Computed values

DFT-PBEsol run on Cu2Sb-type MnAlGe (P4/nmm) finished: volume = 14.5 Å³ per atom [lab value: volume = 15.15 Å³/atom (diffraction)]
CHGNet 0.3.0+D3(BJ) (machine-learned potential) run on LiAgTe (F-43m) finished: volume = 22.5 Å³ per atom
PET-OMat-S (machine-learned potential) run on ScOs2 (P63/mmc) finished: volume = 16.8 Å³ per atom
MACE-MPA-0+D3(BJ) (machine-learned potential) run on WZ aluminium arsenide finished: volume = 22.9 Å³ per atom [lab value: AlAs (F-43m): volume = 22.67 Å³/atom (diffraction)]
DFT-PBEsol run on Pt₃Ni₃Ge₂Si (Pm) finished: volume = 13.3 Å³ per atom
PBE+D3(BJ) run on VSnS₄ (P2/m) finished: volume = 19.5 Å³ per atom
DFT-PBE run on In₂GaAlN₄ (Cm) finished: volume = 13.4 Å³ per atom
DFT-PBEsol run on In₃GaAl₂As₆ (Pm) finished: volume = 25.4 Å³ per atom
DFT-PBE run on orthorhombic platinum monosilicide (Pnma) finished: volume = 15.4 Å³ per atom [lab value: volume = 14.95 Å³/atom (diffraction)]
DFT-r2SCAN run on rubidium fluoroborate (Cmcm) finished: volume = 18.0 Å³ per atom [lab value: RbBF4 (Pnma): volume = 15.61 Å³/atom (diffraction)]
PET-MAD-S 1.6+D3(BJ) (machine-learned potential) run on In3PSb2 (Imm2) finished: volume = 31.0 Å³ per atom
DFT-PBEsol run on NaAg₂Cu₃Cl₆ (P31m) finished: volume = 21.7 Å³ per atom
DFT-PBE run on Ta₃Hf₂MnSb₂ (Pm) finished: volume = 18.8 Å³ per atom
DFT-r2SCAN run on Th₂Zn (I4/mcm) finished: volume = 26.9 Å³ per atom [lab value: volume = 27.33 Å³/atom (diffraction)]
DFT-r2SCAN run on LuRu2Si2 (I4/mmm) finished: volume = 16.1 Å³ per atom [lab value: volume = 16.06 Å³/atom (diffraction)]
DFT-PBEsol run on TiNbO4 (I-4m2) finished: volume = 12.1 Å³ per atom
DFT-PBE run on RuNiGe₂ (P2₁) finished: volume = 13.8 Å³ per atom
DFT-r2SCAN run on SnSiGe2 (Pmm2) finished: volume = 25.0 Å³ per atom
PET-MAD-S 1.6+D3(BJ) (machine-learned potential) run on In₂Ga₂PSb₃ (Cm) finished: volume = 29.0 Å³ per atom
DFT-PBE run on Fe₂GeSi (P2₁) finished: volume = 12.0 Å³ per atom
PBE+D4 run on GaIn4Sb5 (Imm2) finished: volume = 33.9 Å³ per atom
DFT-r2SCAN run on cupric selenide (F-43m) finished: volume = 20.1 Å³ per atom [lab value: CuSe (P63/mmc): volume = 19.31 Å³/atom (diffraction)]
MACE-MPA-0 (machine-learned potential) run on In2BAlSb4 (P1) finished: volume = 29.9 Å³ per atom
DFT-PBEsol run on Cs₂H₄AsPO₈ (Pm) finished: volume = 14.7 Å³ per atom